Sr3CaSc2Ru2O12 [#146] by SevenNet-l3i5 (machine-learned potential) -> ΔEf -2.46 eV per atom
ZrSiO4 [P2] by revPBE (remark: doubtful: it includes the strain energy of another functional's geometry) -> ΔEf -2.81 eV per atom [measured: ZrSiO4 (zircon, I41/amd): formation enthalpy = -2033.4 kJ/mol (298 K)]
ordered Si0.5Sn0.375Ge0.125 [#215] by DFT-PBEsol -> ΔEf 0.13 eV per atom
In2Al2AsSb3 [#25] by DFT-r2SCAN -> ΔEf -0.28 eV per atom
ordered Zn0.25Cd0.75Te [#215] by DFT-PBEsol -> ΔEf -0.25 eV per atom
Ge2PbC3 [#156], 2D sheet, 1 layer thick by DFT (LDA) (remark: doubtful: it includes the strain energy of another functional's geometry) -> ΔEf 0.95 eV per atom
SnGeSi4O12 [#5] by MACE-MPA-0+D3(BJ) (machine-learned potential) -> ΔEf -2.55 eV per atom
ordered Ga0.5Al0.5As [#26] by WC -> ΔEf -0.39 eV per atom
Mo3CrN4 [#164] by PET-OMat-S (machine-learned potential) -> ΔEf -0.51 eV per atom
thortveitite-type In2Ge2O7 [C2/m] by PBE+D3(BJ) (remark: doubtful: it includes the strain energy of another functional's geometry) -> ΔEf -1.58 eV per atom
Si3As3N [#176] by revTPSS (remark: doubtful: it includes the strain energy of another functional's geometry) -> ΔEf -0.03 eV per atom
Ga3AsSb2 [#44] by DFT (LDA) -> ΔEf -0.19 eV per atom
β-GaSe [#194], 2D sheet, 1 layer thick by LAK (remark: doubtful: it includes the strain energy of another functional's geometry) -> ΔEf -0.68 eV per atom
MgV2O6 [#12] by DFT-PBEsol -> ΔEf -2.51 eV per atom [measured: formation enthalpy = -526.19 kcal/mol (298 K)]
Mg2SnS3 [#164] by DFT-r2SCAN -> ΔEf -1.21 eV per atom
Al3NPAs [#156] by DFT (LDA) (remark: doubtful: it includes the strain energy of another functional's geometry) -> ΔEf -0.58 eV per atom
Na3Pb2 [#12] by DFT-PBE -> ΔEf -0.13 eV per atom
rock salt BaS [#225] by revPBE+D3 -> ΔEf -2.37 eV per atom [measured: formation enthalpy = -460 kJ/mol (298 K)]
LiCuIn4 [#97] by MACE-MPA-0 (machine-learned potential) -> ΔEf -0.07 eV per atom
chalcopyrite AgAlSe2 [#122] by DFT-PBEsol -> ΔEf -0.57 eV per atom
VCoNiSi3 [#160] by PW91 (remark: doubtful: it includes the strain energy of another functional's geometry) -> ΔEf -0.38 eV per atom
Ti2PtNiSi2 [Pmn21] by r²SCAN+rVV10 (remark: doubtful: it includes the strain energy of another functional's geometry) -> ΔEf -0.98 eV per atom
rutile VO2 [P42/mnm] by rev-vdW-DF2 (remark: doubtful: it includes the strain energy of another functional's geometry) -> ΔEf -2.55 eV per atom [measured: formation enthalpy = -713 kJ/mol, or -2.46 eV/atom (tetragonal)]
ScGaO3 [#148] by r²SCAN+rVV10 -> ΔEf -2.99 eV per atom
GeSiCSn [#156] by DFT-PBEsol -> ΔEf 0.39 eV per atom
Pd2Au [#63] by MACE-MPA-0 (machine-learned potential) -> ΔEf -0.06 eV per atom
FeCoPt6Ni4 [#139] by DFT-PBEsol -> ΔEf -0.12 eV per atom
chalcopyrite LiInTe2 by DFT-r2SCAN (remark: doubtful: it includes the strain energy of another functional's geometry) -> ΔEf -0.78 eV per atom
Nb4AsP3 [C2] by MACE-MPA-0 (machine-learned potential) -> ΔEf -0.89 eV per atom
ScTi3N4 [#221] by DFT-PBEsol -> ΔEf -1.96 eV per atom
YTaO4 [P21] by DFT-PBEsol -> ΔEf -3.28 eV per atom [measured: YTaO4 (M' monoclinic, P2/c): formation enthalpy = -2067 kJ/mol, or -3.571 eV/atom (powder, 298 K, oxide melt solution calorimetry with literature oxide enthalpies)]
HfSSe [R3m], sheet, 1 layer by SevenNet-l3i5+D3(BJ) (machine-learned potential) -> ΔEf -1.29 eV per atom